Calculated properties

crystal; space group; functional; result; observed
Eu2Zn2As3; C2/m; PBE+U; "a 16.17 Å; lattice parameter b 4.300 Å; c-axis lattice parameter 11.98 Å; conventional unit cell angle β 126.5 °"; a = 16.032, b = 4.255, c = 11.871 Å (on the paper's own axes)
W2AlC; #194; r2SCAN meta-GGA; mean density of states in a window of roughly ±0.2 eV centred on EF 0.614 states/eV per atom; -